Calculated properties

PET-OMat-S (machine-learned potential) predicts that cubic zinc monosulfide (-1.5% biaxial strain in the (001) plane) has an E_strained − E_unstrained of 2.673 meV per atom and a mean biaxial stress (tension positive) of -1.422 GPa.
DFT (PBEsol) gives YGaN2 in #156 (on the lattice of YAlN2) a theoretical lowest direct band-gap energy E_dir of 1.399 eV.
PW91 predicts that LuIn3 in #221 has a mean atomic volume of 24.6 A^3/atom. Measurements on it find a volume of 23.59 Å³/atom (diffraction).
optB88-vdW predicts that antifluorite dimagnesium stannide has a mean atomic volume of 26.2 A^3/atom. When it is measured, the volume is 25.73 Å³/atom (diffraction).
DFT (PBEsol) predicts that potassium fluoride in #225 has a crystallographic density Dx of 2.578 g/cc, an average distance from each atom to its closest neighbor of 2.655 Å, an a of 5.309 Å and an average of the 6 shortest interatomic distances from the K site of 2.655 Å. Measurements on it find a density of 2.49 g/cm³ (initial density of shock specimen) and a = 5.35 Å (experimental value quoted from Bührer).
DFT (r2SCAN) gives Pd in Fm-3m a near-Fermi-level density of states (DOS, window half-width ≈ 0.2 eV) of 2.061 states/eV per atom, a Fermi velocity averaged over the Fermi surface of 2.886 10⁵ m/s, an intraband plasma frequency ωp (isotropic average) of 7.283 eV and a ρ × λ (directional average) of 4.493 10⁻¹⁶ Ω m². In experiments on it, the plasma energy is 5.67 eV (from infrared Drude fit, optical).
DFT (PBEsol) gives Ni3Sn in #194 an a of 5.231 Å, a c-axis lattice parameter of 4.193 Å, a crystallographic density Dx of 9.853 g/cc and an average distance from each atom to its closest neighbor of 2.532 Å. When it is measured, a = 5.28, c = 4.23 Å (D0_19, below 900 C form).
DFT (PBEsol) predicts that sodium indate in #166 has a conduction-band effective mass of 0.27 m₀.
DFT (PBEsol) gives aluminium nitride (-2.25% biaxial strain in the (0001) plane) an a of 3.044 Å, a c-axis lattice parameter of 5.048 Å, a crystallographic density Dx of 3.362 g/cc, an average distance from each atom to its closest neighbor of 1.866 Å, a shortest Al–neighbor distance in the first coordination shell of 1.866 Å and a longest Al–neighbour distance in the first coordination sphere of 1.895 Å. As measured, unstrained AlN (wurtzite, P63mc) has a = 3.112 Å (300 K) and a density of 3230 kg/m³ (300 K).
DFT (LDA) gives ZrTaCN in #123 a lowest zone-center optical phonon frequency (negative if imaginary) of 181.6 cm-1.
vdW-DF-cx predicts that ordered ZnTe0.75Se0.25 in #215 has a conduction-band effective mass of 0.08 m₀.
LDA (VWN) gives cubic barium difluoride in #225 (at 7.5 GPa) a conduction-band effective mass of 0.47 m₀.